| crystal | space group | system | method | result | lab value |
|---|---|---|---|---|---|
| cubic Y2O3 | Ia-3 | - | r²SCAN+D3 | ΔE<sub>f</sub> -3.91 eV per atom | formation enthalpy -1905.3 kJ/mol (298 K) |
| MgBr<sub>2</sub> | P-3m1 | - | r2SCAN | unit cell dimension a 3.845 Å; c-axis lattice parameter 6.526 Å | a = 3.841 Å (CdI2 type) |
| rock-salt KCl | Fm-3m | - | revPBE+D3 | zone-center TO phonon frequency 139 cm⁻¹ | zone-centre TO phonon 4.47 THz |
| Fe2SiO4 | Pnma | - | r2SCAN | C<sub>33</sub> 266 GPa; C<sub>44</sub> 44.5 GPa; C<sub>66</sub> 26.9 GPa | - |
| Ta<sub>2</sub>Tl<sub>4</sub>S<sub>11</sub> | P-1 | lattice parameters and atomic positions from r2SCAN+rVV10 | G0W0@r²SCAN | calculated direct gap E<sub>g</sub>^dir 2.49 eV | - |
| FeBaSi<sub>4</sub>O<sub>10</sub> | P4/ncc | - | r2SCAN | cohesive energy 6.25 eV per atom | - |
| Fe<sub>2</sub>Ca<sub>3</sub>Si<sub>3</sub>O<sub>12</sub> garnet | - | - | BEEF-vdW | aggregate shear modulus 74.6 GPa; isotropic modulus of elasticity E 188 GPa; isotropic Poisson's ratio 0.261; C<sub>11</sub> 237 GPa; C<sub>12</sub> 77.8 GPa; C<sub>13</sub> 77.8 GPa | shear modulus 90 GPa (andradite garnet), C11 289 GPa (andradite, garnet, single crystal, 298 K, 96 mol% andradite), C12 92 GPa (andradite, garnet, single crystal, 298 K, 96 mol% andradite) |
| 3R-AlCuO<sub>2</sub> | - | - | PBEsol | electronic contribution to the dielectric constant 5.74 | electronic permittivity 3.6 (single crystal, along c, refractive index from interference fringes) |